First-principles data

Formula  Space group  Case  Theory  Remark  Result  measured
Zr$_{2}$Ni  I4/mcm  -  PBEsol  -  electronic DOS in a window of about ±0.2 eV centered on the Fermi energy 1.026 states/eV per atom  -
HfSnSe2Te2  Pm  sheet, 1 layer  rev-vdW-DF2  doubtful  E$_{vac}$ − E$_{F}$ 5.57 eV  -
WSSe  Cm  nanosheet, 1L  PBE+D3(BJ)  -  cleaving energy 0.60 J/m^2  -
PdPtGeSi  Pm  -  WC  doubtful: it includes the strain energy of another functional's geometry  heat of formation -0.58 eV per atom  -
RuNiGe$_{2}$  Pmn2$_{1}$  (010) slab, 11.3 Å thick film  PBEsol  doubtful: it includes the strain energy of another functional's geometry  E$_{surf}$ 2.57 J/m^2  -
MgTiO$_{3}$  -  nanosheet  r²SCAN  -  EA 1.43 eV  -
Nb2CN  R-3m  (11-20) surface, 4.7 Å film  PBEsol  -  E$_{surf}$ 3.04 J/m^2  -
willemite-II Si$_{3}$N$_{4}$  -  carbon-on-nitrogen substitution, 6.25% C doping  LDA  -  net spin magnetic moment per cell 1 μB; largest local magnetic moment (spin contribution) 0.736 μB  -
Ni4AgCuSn2  R-3m  under +1.6% of biaxial strain in the (0001) plane ({111} on the underlying cubic axes)  PW91  -  electronic DOS in a window of about ±0.4 eV centered on the Fermi energy 0.610 states/eV per atom  -
WO$_{2}$  P6$_{3}$/mmc  -  rev-vdW-DF2  -  unit-cell parameter a 2.832 Å; c lattice constant 10.04 Å  -
MgCuAl$_{2}$  -  slab cut parallel to the (001) plane, thickness ≈ 11 Å, Ga substituted for the outermost Al  PBEsol  -  ⟨d$_{NN}$⟩ 2.531 Å; separation of the outermost nuclei along the surface normal 9.749 Å; separation between a replacement atom and the closest atom in the rest of the thin film 2.485 Å  -
Bi$_{3}$SbSe$_{6}$  -  nanosheet  PBE  -  valence band maximum below the vacuum level 5.72 eV  -
Co$_{2}$ZrSi$_{2}$  I4/mmm  (100) slab, 3.7 Å thick film  optB86b-vdW  -  calculated VBM–CBM gap 0.00 eV  -
WMoTeS$_{3}$  -  nanosheet  PBE  doubtful  EA 4.72 eV  -
GaAl$_{3}$P$_{2}$As$_{2}$  P1  -  PBE+D3(BJ)  -  calculated width of the largest electronic gap close to E$_{F}$ 1.471 eV; calculated ε(lowest unoccupied) − ε(highest occupied) 1.471 eV  -
VNbO$_{4}$  I$\bar{4}$m2  -  PBEsol  -  net magnetic moment μ 0.30 Bohr magnetons per atom  -
Ga$_{3}$Al$_{2}$AsSb$_{4}$  Cm  (010) slab, 4.3 Å thick film  PBEsol  -  ⟨d$_{NN}$⟩ 2.535 Å; geometric slab thickness excluding atomic radii 2.977 Å; minimum distance between any two atoms 2.409 Å  -
GaAl$_{2}$  P$\bar{3}$m1  germanium-on-gallium substitution, 1 in every 9 substituted  rev-vdW-DF2  doubtful: it includes the strain energy of another functional's geometry  substitution energy E$_{sub}$ 0.23 eV  -
V$_{2}$CoNiSi$_{8}$  C2/m  -  PBE  -  mean bond length at the V site for 8-fold coordination 2.557 Å  -
WTiS$_{4}$  Imma  -  PET-OMAD-S (machine-learned potential)  -  K$_{0}$ 68 GPa  -
B$_{2}$NAs  C2/m  with +3% equibiaxial strain parallel to (010) in the ordered crystal's frame  PBEsol  -  unit-cell parameter a 13.19 Å; b lattice parameter 2.586 Å; c lattice constant 5.507 Å  -
face-centered cubic Ir  -  neutral iridium interstitial, relative to the pure elements, supercell of 27 atoms  PET-OMat-S (machine-learned potential)  -  defect formation enthalpy ΔH$_{f}$ 10.55 eV  -
MgGeO$_{3}$  C2/m  -  HSE06@PBE  -  calculated VBM–CBM gap 4.69 eV  MgGeO3 (Pbca): optical gap = 5.68 eV (polycrystal, 295 K, diffuse reflectance)
In3Sn  I4/mmm  -  PET-OMAD-S (machine-learned potential)  -  c$_{44}$ 15.34 GPa; Γ-point frequency of the computational cell's topmost phonon branch 109.9 cm-1; Poisson's ratio (Hill) 0.433; longitudinal wave velocity of the polycrystalline aggregate 2.637 km/s; transverse elastic wave velocity in the polycrystal 0.906 km/s; Debye characteristic temperature from elastic data 103.7 K  -
SnGeO$_{4}$  I4$_{1}$md  (110) slab, 4.6 Å thick film  PBE  -  calculated VBM–CBM gap 2.00 eV  -
bcc Cr  -  (001) slab, 12.7 Å thick film  LDA  doubtful  net magnetic moment μ 0.33 Bohr magnetons per atom  -
L10 AgPd  -  -  PBEsol  -  electronic DOS in a window of about ±0.4 eV centered on the Fermi energy 0.555 states/eV per atom; VRH shear modulus G 48.39 GPa; VRH Young's modulus 131.7 GPa; mixing energy relative to Ag and Pd in the Fm$\bar{3}$m structure -32.42 meV atom⁻¹; Poisson's ratio (Hill) 0.361; longitudinal wave velocity of the polycrystalline aggregate 4.399 km/s  -
MgSn$_{2}$O$_{3}$  P2$_{1}$/m  (010) slab, 6.0 Å thick film  LAK  doubtful: it includes the strain energy of another functional's geometry  E$_{surf}$ 0.60 J/m^2  -
rutile TiO$_{2}$  -  phosphorus-on-oxygen substitution, 1 in every 16 substituted  PBEsol  -  calculated width of the largest electronic gap close to E$_{F}$ 0.520 eV; calculated ε(lowest unoccupied) − ε(highest occupied) 0.520 eV  undoped TiO2 (rutile, P42/mnm): band gap = 3.0 eV (bulk)
Ga$_{2}$PSb  P3m1  (11$\bar{2}$0) slab, 6.2 Å thick film  PW91  -  calculated VBM–CBM gap 0.42 eV  -
Cs2FI  P4/mbm  -  HSE06  -  calculated VBM–CBM gap 4.11 eV  -
Hf$_{2}$SiGeTe$_{8}$  Cm  -  rev-vdW-DF2  -  heat of formation -0.44 eV per atom  -